DFT results

With PET-OMat-S (machine-learned potential), we obtain for HfSc2PdCu2Zn3 (space group Amm2) (+1.5% biaxial strain in the (001) plane) a volume of 16.9 Å³ per atom. Calculations on monoclinic Ag₃Al₅ (space group Cm, No. 8) with PET-MAD-S 1.6 (machine-learned potential) yield a volume of 16.3 Å³ per atom. Calculations on C2H4N2Se2 (space group P21/c) with r²SCAN+D3(BJ) yield a volume of 13.4 Å³ per atom. With GGA-PBEsol, we obtain for tetragonal Al₂CoIr₂MnZr₂ (space group P4̄m2, No. 115) (remark: doubtful) a volume of 14.7 Å³ per atom. Calculations on monoclinic C₂I₄O₂Pt₂ (space group C2/c, No. 15) with PET-OMat-S+D3(BJ) (machine-learned potential) yield a volume of 27.8 Å³ per atom. Calculations on orthorhombic Pd₂YZn (space group Pmma, No. 51) with GGA-PBEsol yield a volume of 18.3 Å³ per atom. With GGA-PBEsol, we obtain for trigonal Nb₁₀Pb₇ (space group P3̄1m, No. 162) a volume of 20.6 Å³ per atom. Calculations on CdSe (space group R-3m) with vdW-DF-cx yield a volume of 30.3 Å³ per atom. When CdSe (P63mc) is measured, the volume is 28.05 Å³/atom (diffraction). With GGA-PBEsol, we obtain for trigonal CdO₂S₂Sr₂Zn (space group P3m1, No. 156) a volume of 19.9 Å³ per atom. With CHGNet 0.3.0 (machine-learned potential), we obtain for IrAl (space group P213) a volume of 14.1 Å³ per atom. With SevenNet-0+D3(BJ) (machine-learned potential), we obtain for C2As2O6S2 (space group C2/c) (at 6 GPa) a volume of 12.2 Å³ per atom. With GGA-PBEsol, we obtain for tetragonal CCoEr (space group P4₂/mmc, No. 131) (-0.8% uniaxial strain along [100]) a volume of 14.2 Å³ per atom. Calculations on hexagonal AlCu₁₀Sn (space group P6̄2m, No. 189) with r²SCAN yield a volume of 12.5 Å³ per atom. With PET-OMAD-S (machine-learned potential), we obtain for monoclinic AlPRb (space group C2/m, No. 12) (-0.8% uniaxial strain along [010]) a volume of 25.0 Å³ per atom. Calculations on tetragonal BeMn₃Te₄ (space group P4̄m2, No. 115) with r²SCAN (remark: not the ground state) yield a volume of 29.8 Å³ per atom. With GGA-PBEsol, we obtain for orthorhombic BaPdSn₂ (space group Pnma, No. 62) a volume of 26.0 Å³ per atom. Calculations on orthorhombic nickel monosilicide (space group Pmmn, No. 59) with optPBE-vdW yield a volume of 11.9 Å³ per atom. Measurements on NiSi (Pnma) find a volume of 12.10 Å³/atom (diffraction). With OFR2, we obtain for rhombohedral Ti₅V₂ (space group R3̄m, No. 166) a volume of 15.9 Å³ per atom. With GGA-PBEsol, we obtain for hexagonal ordered Ba₀.₅Sr₀.₅O (space group P6̄m2, No. 187) (+1% uniaxial strain along [11-20]) a volume of 18.3 Å³ per atom. Calculations on Cu2GaBSe4 (space group Ama2) with PET-OMat-S (machine-learned potential) yield a volume of 20.0 Å³ per atom. With r²SCAN, we obtain for triclinic Cu₂PbS₂Se₂Zn (space group P1, No. 1) a volume of 22.2 Å³ per atom. Calculations on monoclinic Ag₂Ba₂GaPbZn₄ (space group C2, No. 5) (-1.6% uniaxial strain along [010]) with PET-OMAD-S (machine-learned potential) yield a volume of 23.1 Å³ per atom. With r²SCAN+D3(BJ), we obtain for tetragonal Cd₈Mg (space group I4/mmm, No. 139) a volume of 20.9 Å³ per atom. With r²SCAN, we obtain for monoclinic Ge₄Lu₃Sc (space group Cm, No. 8) (+2% biaxial strain in the (010) plane) a volume of 21.1 Å³ per atom. With PET-OMat-S (machine-learned potential), we obtain for fct FePt (remark: not the ground state) a volume of 14.0 Å³ per atom. Experiment gives it a volume of 13.70 Å³/atom (diffraction). Calculations on tetragonal Pd₄TaW (space group P4/mmm, No. 123) with GGA-PBEsol yield a volume of 15.1 Å³ per atom. Calculations on hexagonal SZr₂ (space group P6₃/mmc, No. 194) (at 10 GPa) with r²SCAN yield a volume of 19.0 Å³ per atom. With GGA-PBEsol, we obtain for tetragonal KLaNb₂O₆ (space group I4̄2m, No. 121) a volume of 12.8 Å³ per atom. Calculations on tetragonal FeGe₂Sc₂Sn₄ (space group I4/mmm, No. 139) with r²SCAN yield a volume of 21.2 Å³ per atom. With GGA-PBEsol, we obtain for triclinic AlGaHgSe₃Te (space group P1, No. 1) a volume of 27.0 Å³ per atom. With PET-OMAD-S (machine-learned potential), we obtain for rhombohedral Ba₃Pd₈Pt (space group R3̄m, No. 166) a volume of 19.7 Å³ per atom. Calculations on orthorhombic In₂NiPd (space group Pmm2, No. 25) (-1% biaxial strain in the (001) plane) with GAM yield a volume of 17.1 Å³ per atom.